DFT results

DFT (PBE) gives the point defect $\mathrm{Hf_{Zr}}$ (site 2 of 2) in monoclinic SSe$_{3}$SnZr (Cm, No. 8) (1 out of 6) a calculated largest E$_{g}$ near the Fermi energy of 0.363 eV and a calculated occupied-unoccupied gap of 0.363 eV.

Measurements on Si0.5Ge0.5 (alloy, amorphous) find an optical gap of 1.43 eV (film, hydrogenated a-Si,Ge:H, about 50 at.% Ge, magnetron sputtered, Tauc plot). DFT-LDA gives the neutral point defect $\mathrm{Si_{Ge}}$ in orthorhombic GeSi (Pmma, No. 51) (-1.2% biaxial strain in the (100) plane (cubic {110}), 32-atom supercell) a calculated largest E$_{g}$ near the Fermi energy of 0.337 eV and a calculated occupied-unoccupied gap of 0.337 eV.

In the lab, GaS (3-layer polytype, R-3m) shows a band gap of 2.55 eV (film, room-temperature photoluminescence). DFT-LDA predicts that the point defect $\mathrm{C_{Ga}}$ in rhombohedral GaS (R$\bar{3}$m, No. 166) (7.14% C doping) (remark: doubtful: the moment doesn't fit the electron count, so bands are partly filled on this k-mesh) has a calculated largest E$_{g}$ near the Fermi energy of 0.811 eV and a calculated occupied-unoccupied gap of 0.000 eV.

PBEsol+U gives kesterite Cu$_{2}$S$_{4}$SnZn (remark: doubtful) a calculated largest E$_{g}$ near the Fermi energy of 0.529 eV.

Experiment gives undoped Se (gray, helical chains, P3121) a band gap of 1.84 eV. HSE06@PBE gives the neutral point defect $\mathrm{Se_{i}}$ in trigonal Se (P3$_{1}$21, No. 152) (calculated in a cell of 27 atoms) a calculated largest E$_{g}$ near the Fermi energy of 0.913 eV and a calculated occupied-unoccupied gap of 0.913 eV.

Measurements on MgN2Si (wurtzite-type superstructure, orthorhombic, Pna21) find a band gap of 5.6 eV (powder, X-ray absorption and emission spectroscopy). hybrid DFT (HSE06) predicts that trigonal MgN$_{2}$Si (P3m1, No. 156) has a calculated largest E$_{g}$ near the Fermi energy of 2.753 eV and a calculated occupied-unoccupied gap of 2.753 eV.

HSE06@PBE gives the neutral point defect $\mathrm{C_{i}}$ in rhombohedral C$_{2}$SiZr (R3m, No. 160) (calculated in a cell of 28 atoms) a calculated largest E$_{g}$ near the Fermi energy of 0.750 eV and a calculated occupied-unoccupied gap of 0.750 eV.

RPBE gives rhombohedral GeRu$_{4}$Si$_{3}$ (R3, No. 146) a calculated largest E$_{g}$ near the Fermi energy of 0.204 eV and a calculated occupied-unoccupied gap of 0.204 eV.

BLYP predicts that the neutral point defect $\mathrm{v_{C}}$ (site 3 of 5) in trigonal C$_{5}$Si$_{4}$Sn (P3m1, No. 156) (calculated in a cell of 30 atoms) (remark: doubtful: the moment doesn't fit the electron count, so bands are partly filled on this k-mesh) has a calculated largest E$_{g}$ near the Fermi energy of 1.289 eV and a calculated occupied-unoccupied gap of 0.000 eV.

Experimentally, Al0.75Ga0.25N (alloy, wurtzite, P63mc) has a band gap of 5.25 eV (film, 300 K, deep-UV photoluminescence). DFT (PBE) predicts that GaAl3N4 (P3m1) has a calculated largest E$_{g}$ near the Fermi energy of 3.610 eV and a calculated occupied-unoccupied gap of 3.610 eV.

In the lab, NOTa (P21/c) shows a band gap of 2.5 eV (approximate value). HSE06@PBE predicts that β-NOTa has a calculated largest E$_{g}$ near the Fermi energy of 3.259 eV and a calculated occupied-unoccupied gap of 3.259 eV.

PBE0 gives the neutral point defect $\mathrm{Sr_{Ba}}$ in rhombohedral Ba$_{2}$O$_{8}$P$_{2}$Sr (R$\bar{3}$m, No. 166) (calculated in a cell of 26 atoms) a calculated largest E$_{g}$ near the Fermi energy of 8.097 eV and a calculated occupied-unoccupied gap of 8.097 eV.

Measurements on undoped LiO3Ta (R3c) find a band gap of 4.7 eV. DFT (PBE) predicts that the neutral point defect $\mathrm{Li_{Ta}}$ in ferroelectric LiO$_{3}$Ta (calculated in a cell of 40 atoms) has a calculated largest E$_{g}$ near the Fermi energy of 3.518 eV and a calculated occupied-unoccupied gap of 0.000 eV.

hybrid DFT (HSE06) gives rhombohedral ClINiO$_{8}$ (R3, No. 146) a calculated largest E$_{g}$ near the Fermi energy of 3.842 eV, a calculated occupied-unoccupied gap of 3.842 eV and a max. atomic spin moment m$_{s}$ of 1.723 μ_B.

Experiment gives undoped HRb (Fm-3m) a band gap of 4.91 eV (powder, optical transmission). DFT-LDA predicts that the point defect $\mathrm{Ba_{Rb}}$ in rocksalt HRb (1 out of 27) has a calculated largest E$_{g}$ near the Fermi energy of 2.262 eV and a calculated occupied-unoccupied gap of 0.000 eV.

HSE06@PBE gives a neutral O interstitial in LiNO3 (lithium nitrate) (R-3c) (30-atom cell) a calculated largest E$_{g}$ near the Fermi energy of 4.171 eV and a calculated occupied-unoccupied gap of 4.171 eV.

HSE06@PBE predicts that the neutral point defect $\mathrm{F_{i}}$ in alpha-AlLiO$_{2}$ (R$\bar{3}$m, No. 166) (-0.75% biaxial strain in the (0001) plane (cubic {111}), 28-atom supercell) has a calculated largest E$_{g}$ near the Fermi energy of 4.878 eV, a calculated occupied-unoccupied gap of 3.372 eV, a cell spin magnetic moment of 1 μ_B and a max. atomic spin moment m$_{s}$ of 0.320 μ_B.

DFT (PBE) predicts that Na6SnWO8 (P2) has a calculated largest E$_{g}$ near the Fermi energy of 2.559 eV and a calculated occupied-unoccupied gap of 2.559 eV.

PBE+D3(BJ) gives a neutral Se vacancy (next to 3 Sb) in BiSbSe3 (R3m) (35-atom cell) a calculated largest E$_{g}$ near the Fermi energy of 0.367 eV and a calculated occupied-unoccupied gap of 0.367 eV.

HSE03 gives the neutral point defect $\mathrm{Al_{In}}$ in orthorhombic AlInN$_{4}$Sc$_{2}$ (Pmm2, No. 25) (calculated in a cell of 32 atoms) a calculated largest E$_{g}$ near the Fermi energy of 2.133 eV and a calculated occupied-unoccupied gap of 2.133 eV.

hybrid DFT (HSE06) gives trigonal AsCa$_{2}$Cl (P3m1, No. 156) (with +1.5% equibiaxial strain parallel to (0001) in the ordered crystal's frame) a calculated largest E$_{g}$ near the Fermi energy of 2.518 eV and a calculated occupied-unoccupied gap of 2.518 eV.

B3LYP predicts that the point defect $\mathrm{Ni_{Pd}}$ (site 2 of 2) in orthorhombic Pd$_{3}$Rb$_{2}$Se$_{4}$ (Fddd, No. 70) (1 out of 12) (remark: doubtful: the cell, or its vacuum, may be too small for this result) has a calculated largest E$_{g}$ near the Fermi energy of 2.204 eV and a calculated occupied-unoccupied gap of 2.204 eV.

HSEsol predicts that orthorhombic C$_{3}$Si$_{2}$Sn (Imm2, No. 44) has a calculated largest E$_{g}$ near the Fermi energy of 1.817 eV and a calculated occupied-unoccupied gap of 1.817 eV.

DFT (PBE) predicts that the neutral point defect $\mathrm{Cu_{Ga}}$ in tetragonal AlCu$_{2}$GaS$_{4}$ (I$\bar{4}$, No. 82) (calculated in a cell of 32 atoms) has a calculated largest E$_{g}$ near the Fermi energy of 1.127 eV and a calculated occupied-unoccupied gap of 0.000 eV.

When undoped CsI (Pm-3m) is measured, the band gap is 6.4 eV. DFT (PBE) gives the neutral point defect $\mathrm{Cu_{i}}$ in CsCl-type CsI (calculated in a cell of 32 atoms) a calculated largest E$_{g}$ near the Fermi energy of 2.219 eV and a calculated occupied-unoccupied gap of 0.269 eV.

HSEsol gives the neutral point defect $\mathrm{v_{O}}$ (next to 2 Ga, 1 Mg and 1 Sc) in orthorhombic GaMgO$_{4}$Sc (Imma, No. 74) (calculated in a cell of 28 atoms) a calculated largest E$_{g}$ near the Fermi energy of 3.342 eV and a calculated occupied-unoccupied gap of 3.342 eV.

DFT (PBEsol) predicts that the point defect $\mathrm{Si_{Ga}}$ (site 2 of 2) in tetragonal Ga$_{2}$GeMgN$_{4}$ (I$\bar{4}$, No. 82) (1 out of 10) has a calculated largest E$_{g}$ near the Fermi energy of 1.968 eV and a calculated occupied-unoccupied gap of 0.000 eV.

Experiment gives undoped N4Si3 (P31c) an optical gap of 5.6 eV (powder, diffuse reflectance edge). DFT-LDA predicts that the point defect $\mathrm{C_{N}}$ (site 4 of 4) in alpha-N$_{4}$Si$_{3}$ (1 out of 16) has a calculated largest E$_{g}$ near the Fermi energy of 3.422 eV and a calculated occupied-unoccupied gap of 0.601 eV.

HSE06@PBE predicts that the point defect $\mathrm{Zr_{Hf}}$ in cubic FHfN (F$\bar{4}$3m, No. 216) (1 out of 16) has a calculated largest E$_{g}$ near the Fermi energy of 5.416 eV and a calculated occupied-unoccupied gap of 5.416 eV.

HSE06@PBE predicts that the point defect $\mathrm{C_{N}}$ (site 2 of 4) in monoclinic GeN$_{4}$Si$_{2}$ (Cc, No. 9) (1 out of 16) (remark: doubtful) has a calculated largest E$_{g}$ near the Fermi energy of 2.229 eV.

DFT (PBE) gives monoclinic PdPtS$_{2}$Se$_{2}$ (P2$_{1}$/c, No. 14) a calculated largest E$_{g}$ near the Fermi energy of 0.209 eV and a calculated occupied-unoccupied gap of 0.209 eV.

DFT (PBE) gives monoclinic AlGaN$_{3}$Y (Cm, No. 8) a calculated largest E$_{g}$ near the Fermi energy of 2.292 eV and a calculated occupied-unoccupied gap of 2.292 eV.